Simulation summary

WC gives Pd₅Cu [P6̄2m] (remark: doubtful) a density of electronic states g(E) within roughly 0.2 eV on either side of the Fermi level of 1.903 states/eV per atom.
vdW-DF-cx predicts that kesterite copper cadmium germanium sulfide [I4̄] has a calculated electronic band gap of 0.5 eV. In experiments on Cu2CdGeS4 (orthorhombic wurtzite-like, Pmn21), the band gap is 2.05 eV (quoted from earlier experiment).
PBEsol predicts that BaSrGe₂O₆ [Fm3̄m] has a Voigt–Reuss–Hill shear modulus of 122.3 GPa, a Young's modulus E in the Hill approximation of 296.2 GPa, a ν (Hill average) of 0.211, a polycrystalline longitudinal sound velocity of 7.042 km s⁻¹, an isotropic aggregate VS of 4.261 km s⁻¹ and a θD from elastic constants of 621.3 K.
PBEsol predicts that AuTaF₆ [P4₂/mcm] has a ΔHf of -2.4 eV/atom.
PET-OMat-S (machine-learned potential) gives MgCuIn [F4̄3m] a ΔHf of -0.1 eV/atom.
PET-OMat-S (machine-learned potential) predicts that B1 zirconium(III) nitride (biaxial ε∥ = +3%, (111) plane) has an elastic strain energy of 25.69 meV atom⁻¹ and a ⟨σ∥⟩ (tension positive) of 11.27 GPa.
r2SCAN predicts that Fe₂CrCSn [P4/mmm] (ε_[001] = -3%, uniaxial) has a lowest Γ-point phonon frequency excluding acoustic modes (imaginary reported as negative) of 165.1 cm-1.
PBEsol predicts that LaPdSiN [P4/nmm] has an elastic stiffness coefficient c33 of 295.8 GPa, an elastic stiffness coefficient c44 of 72.15 GPa, a ν (Hill average) of 0.311, a polycrystalline longitudinal sound velocity of 5.591 km s⁻¹, an isotropic aggregate VS of 2.929 km s⁻¹ and a θD from elastic constants of 384.6 K.
DD-RSH-CAM predicts that CsNa₂CuS₂ [I4/mmm] has a calculated electronic band gap of 4.5 eV.
HSE06 gives TaMoSi₄C₆ [P3m1] a ΔHf of 0.1 eV/atom.
PBEsol predicts that TiTaGaC [P3̄m1] (biaxial ε∥ = -1.5%, (0001) plane) has a cell volume per atom of 13 Å³ per atom.
PET-OMat-S (machine-learned potential) predicts that Sc2SnSe2S2 [Cm] has an isotropic aggregate VS of 2.607 km s⁻¹ and a θD from elastic constants of 293.9 K.